First-principles data

formula  symmetry  case  functional  remark  result  measured
trigonal Te  P3121, No. 152  [1-100] axis strained by -4.5%, remaining dimensions unchanged  PBEsol+D4  -  strain energy per atom 14.97 meV per atom; axial stress under uniaxial loading (tensile positive) -3.710 GPa  -
ZrHfO4  I-4m2, No. 119  biaxially strained by -1.5% in the (001) plane  GW (G0W0 from PBE)  -  calculated direct gap E_g,dir 6.324 eV  -
hexagonal InGaO3  P63/mmc, No. 194  biaxially strained by -1% in the (0001) plane  PET-OMAD-S (machine-learned potential)  -  strain energy per atom 2.295 meV per atom; average in-plane stress (tensile positive) -3.243 GPa  -
ScAu2  I4/mmm, No. 139  lattice parameters set to ScCu2 values  PBEsol  -  mean density of states in a window of roughly ±0.2 eV centred on E_F 0.286 states/eV per atom; ⟨v_F⟩ 6.278 10⁵ m/s  -
B2 IrAl  Pm-3m  -  r2SCAN+rVV10  without LO-TO splitting  highest-frequency Γ mode without LO–TO splitting 300 cm-1  -
AlB2-type MgB2  P6/mmm, No. 191  -  PBEsol  -  average volume per atom 9.5 Å^3/atom  volume 9.68 Å³/atom (diffraction)
HfMoSe3Te  P3m1, No. 156  biaxially strained by +1% in the (0001) plane  rev-vdW-DF2  -  a 3.515 Å; lattice parameter c 13.35 Å; theoretical density 7.427 g cm⁻³; average nearest-neighbor distance ⟨d_NN⟩ 2.652 Å; minimum first-shell distance around Hf 2.621 Å; distance from hafnium to the furthest atom in its first coordination sphere 2.901 Å  -
fluorite-type CoSi2  Fm-3m  -2.25% biaxial strain in the (110) plane  vdW-DF2  -  calculated energy gap 0.00 eV  -